Calculations on V2SiO5 [Fddd] with r²SCAN yield a calculated energy gap of 0.71 eV.

With phonons alone in r²SCAN, at 300 K, we obtain for pyrite-type PdAs2 an electron λ_mfp (300 K, r2SCAN) of 36.9 nm.

With r²SCAN, we obtain for Ga3Ti [I4/mmm] an E_f of -0.39 eV/atom.

With r²SCAN+rVV10, we obtain for NiCs2Te2(131) surface [Cmmm] (non-spin-polarized) a surface formation energy of 0.39 J/m².

Calculations on WO3 [Pbcm] with r²SCAN yield a lattice thermal conductivity along the most conductive direction at 300 K (BTE, r2SCAN) of 9.08 W m⁻¹ K⁻¹.

Calculations on FeCsF6 [Cmmm] with r²SCAN+U yield a V/N of 16.9 Å³ per atom.

With r²SCAN+U+rVV10, we obtain for NaWO2F5(010) surface [Fmm2] a surface formation energy of 0.12 J/m².

Calculations on LiNa2K3P18 [P1] with r²SCAN yield a net magnetization of 0.00 Bohr magnetons per atom.

With r²SCAN, we obtain for matsubaraite (Ti5Sr4Si4O22) [C2/m] a calculated energy gap of 2.41 eV.

With r²SCAN's bands fitted to HSE06's (with spin-orbit coupling), we obtain for RhPTe [P213] (temperature: 600, bands: hse06, carriers: electrons, doping: 21) a SOC-included HSE06 gap of the input bands of 1.16 eV.

With r²SCAN, we obtain for Be3Ni [P3m1] a net magnetization of 0.00 Bohr magnetons per atom.

Calculations on Hg2SO4 [P2/c] with HSE yield a calculated energy gap of 3.12 eV.

With r²SCAN, we obtain for Fe2BaSb2 [I4/mmm] an E_f of -0.41 eV/atom.

In experiments on MoO3 (orthorhombic alpha-MoO3, Pnma), the band gap is 3.2 eV. With r²SCAN+rVV10, we obtain for MoO3 [P-62m] a calculated energy gap of 2.23 eV.

Calculations on Cu7B6Se6 [P-1] with r²SCAN yield a theoretical density of 5.73 g/cm3, a cohesive energy of 4.34 eV/atom and a density of states at the Fermi level of 0.18 per eV per atom.

With r²SCAN, for the best-conducting or the mean polarisation, we obtain for Ac4AsS3 [C2/m] an Epl of the lowest plasmon mode (best-conducting or average polarization) of 2.10 eV.

Calculations on the (101) surface of LaIrSi3 [I4mm] with r²SCAN yield a surface formation energy of 1.44 J/m².

Calculations on Cd3PrP3(10-10) surface [P63/mmc] with r²SCAN yield a surface formation energy of 0.62 J/m².

With r²SCAN, we obtain for InY3N [Pm-3m] a theoretical density of 5.90 g/cm3, an energy relative to the most stable decomposition products of -97 meV per atom, a cohesive energy of 5.09 eV/atom and a density of states at the Fermi level of 0.40 per eV per atom.

With r²SCAN+rVV10, we obtain for BeAg2GeTe4(103) surface [I-4] a surface formation energy of 0.51 J/m².

Calculations on W2Si3O12 [P213] with r²SCAN yield a theoretical density of 4.29 g/cm3 and a cohesive energy of 6.38 eV/atom.

Calculations on Ag6GeSi2O9 [P212121] with r²SCAN yield a net magnetization of 0.00 Bohr magnetons per atom.

With HSE, we obtain for GaInZn2Li2P4 [Pmm2] an E_f of -0.52 eV/atom.

With r²SCAN, with independent particles, we obtain for IrOs3Ba2B4 [P-4m2] a k (film, λ = 248 nm) of 1.69 and a thin-film refractive index (n) at λ = 248 nm of 2.63.

With r²SCAN, we obtain for CuSbSe [Pmn21] a theoretical density of 6.84 g/cm3, an energy relative to the most stable decomposition products of 62 meV per atom, a cohesive energy of 3.09 eV/atom and a density of states at the Fermi level of 0.34 per eV per atom.

With r²SCAN, we obtain for NiSc2S [Cmcm] a signed spin polarisation of the current (majority +, minority −) of 0.00 %, a minimum directional plasma frequency of 1.54 eV, a maximum directional plasma frequency ωp,max of 4.01 eV, a ρλ product of 15.4 10⁻¹⁶ Ω m², a ρ × λ (best axis) of 11.2 10⁻¹⁶ Ω m² and a product of bulk resistivity and mean free path along the least favourable axis of 54.7 10⁻¹⁶ Ω m².

Calculations on TlBaAlTa2Si2O12 [P212121] with HSE yield a calculated minimum direct energy gap of 5.49 eV and a bandgap calculated with spin–orbit coupling (SOC) of 5.33 eV.

With r²SCAN, we obtain for HgAu3(10-12) surface [P-3m1] (remark: perhaps lowered by a distortion) a surface formation energy of 0.51 J/m².

With r²SCAN, we obtain for Lu2O4 [P21/c] a theoretical density of 9.44 g/cm3, an energy relative to the most stable decomposition products of 41 meV per atom and a cohesive energy of 6.52 eV/atom.

Calculations on IrMo2B6 [Cmcm] with r²SCAN yield a net magnetization of 0.00 Bohr magnetons per atom.

Calculations on PtPbS3(001) surface [Pnma] with r²SCAN+rVV10 yield an ionisation energy of 4.89 eV.

With r²SCAN+U, we obtain for Ni2Sr3O6 [R-3c] an E_f of -2.21 eV/atom.